First-principles data

When the point defect Zn_Al (next to 1 Al and 3 S) in hexagonal ordered AlSe0.5S0.5 (#187) (1 in 16) is calculated with PBE+D3(BJ) (remark: doubtful: the moment doesn't fit the electron count, so bands are partly filled on this k-mesh), the cell spin magnetic moment is 0.557 μB and the maximum local spin moment is 0.029 μB. We ran PBE on a neutral P vacancy in In4AsP3 (P-43m) (32-atom cell) and found that its average displacement of first-nearest-neighbor atoms away from the defect site is -0.251 Å and its maximum change in position of a host atom is 0.381 Å. When MoPt2 (Immm) is calculated with PET-OMAD-S (machine-learned potential), the atomic volume is 15 A^3/atom. In the lab, it shows a volume of 14.77 Å³/atom (diffraction). We ran PBE on AlB2-type Ga2Dy and found that its net magnetic moment μ is 1.6 μB/atom. When Pd substituting for Cu in Cu2Ga2S3Se (C2) (12.5% Pd) is calculated with PBEsol (remark: doubtful), the cell spin magnetic moment is 0.223 μB and the maximum local spin moment is 0.086 μB. We ran MACE-MPA-0 (machine-learned potential) on the point defect Ge_Ga in tetragonal PtGa2 intermetallic (#139) (under -0.8% of biaxial strain in the (001) plane, 1 in 16) and found that its substitutional energy is 0.3 eV. We ran PBEsol on orthorhombic WTa2CN2(010) surface (#38) (9.2 Å film) and found that its work function Φ is 4.5 eV. We ran PBEsol on the (001) face of monoclinic cobalt platinum silicide (CoPtSi2) (#4) (14.1 Å film) and found that its theoretical bandgap energy is 0.0 eV.